formula; space group; case; observed; functional; remark; maximum zone-center phonon frequency (no LO-TO splitting) [cm-1]
In2AlNP2; No. 44; -; -; DFT-PBEsol; without LO-TO splitting; 460
SrAl2; No. 227; in the LaAl2 lattice; -; DFT-PBE; without LO-TO splitting; 316
fluorite-type SrCl2; Fm-3m; +2% biaxial strain in the (001) plane; -; DFT-PBEsol; without LO-TO splitting; 186
Ta3WC2; No. 156; -; -; PET-MAD-S 1.6 (machine-learned potential); without LO-TO splitting; 644
LiGaAs; P63/mmc; -; -; PET-OMAD-S (machine-learned potential); without LO-TO splitting; 380
LaCo2B2; No. 139; ε_[001] = +3%, uniaxial; -; DFT-PBEsol; without LO-TO splitting; 612
VZrC2; No. 187; -; -; DFT-PBEsol; without LO-TO splitting; 766
TiHfCAs; No. 123; -; -; DFT-r2SCAN; without LO-TO splitting; 474
β-HGaO2; No. 31; -; -; PET-OMAD-S (machine-learned potential); without LO-TO splitting; 2186
KLiTe; No. 129; -; -; DFT-PBEsol; without LO-TO splitting; 334
cubic perovskite CsCaBr3; Pm-3m; -; -; DFT-PBEsol; without LO-TO splitting; 208
delafossite CuInO2; -; under 3 GPa; CuInO2 (3-layer polytype, R-3m) at ambient pressure: highest zone-centre phonon 678 cm⁻¹ (powder, Raman); DFT-PBEsol; without LO-TO splitting; 674
L12 AuPd3; Pm-3m; -; -; DFT-PBEsol; without LO-TO splitting; 211
ordered Hg0.5Zn0.5Se; No. 160; -; -; PET-OMAD-S (machine-learned potential); without LO-TO splitting; 208
NiCuAl2; No. 123; -; -; DFT-PBEsol; without LO-TO splitting; 357
RhNiAl2; No. 123; -; -; DFT-PBEsol; without LO-TO splitting; 402
rock salt YSb; -; in the LaSb lattice; -; DFT-PBE; without LO-TO splitting; 104
LiInO2; I41/amd; -; -; DFT-PBEsol; without LO-TO splitting; 544
alpha-Hf; -; -; -; PET-OMAD-S (machine-learned potential); without LO-TO splitting; 116
MgGeN2; No. 160; -; -; DFT-PBE; without LO-TO splitting; 798
LiMgPtSn; No. 216; -; -; DFT-PBEsol; without LO-TO splitting; 346
Ga2AlAs3; P3m1; -; -; DFT-PBEsol; without LO-TO splitting; 364
A15 W3Si; Pm-3n; -; -; DFT-PBEsol; without LO-TO splitting; 327
Nb2TaRu3; P4/mmm; -; -; DFT-PBEsol; without LO-TO splitting; 213
TiWTaAl; No. 216; -; -; DFT-PBEsol; without LO-TO splitting; 321
W4Ti; No. 166; -; -; DFT-PBEsol; without LO-TO splitting; 293
rosiaite (PbSb2O6); -; +1% biaxial strain parallel to (0001); -; DFT-PBEsol; without LO-TO splitting; 628
hexagonal close-packed Mg; -; -; highest zone-centre phonon 7.23 THz, or 241 cm⁻¹ (hcp, 290 K, Γ3+ mode, from force-constant fit to measured phonon data); DFT-PBE; without LO-TO splitting; 263
CdSO4; No. 82; -; -; PET-OMAD-S (machine-learned potential); without LO-TO splitting; 1068
B1 CsCl; -; -; CsCl (Pm-3m): highest zone-centre phonon 101 cm⁻¹ (film, far-infrared transmission); PET-OMAD-S (machine-learned potential); without LO-TO splitting; 96
TaWMo2; No. 225; -; -; DFT-PBEsol; without LO-TO splitting; 236
ordered In0.5Ga0.5N; No. 156; -; -; DFT-PBEsol; without LO-TO splitting; 646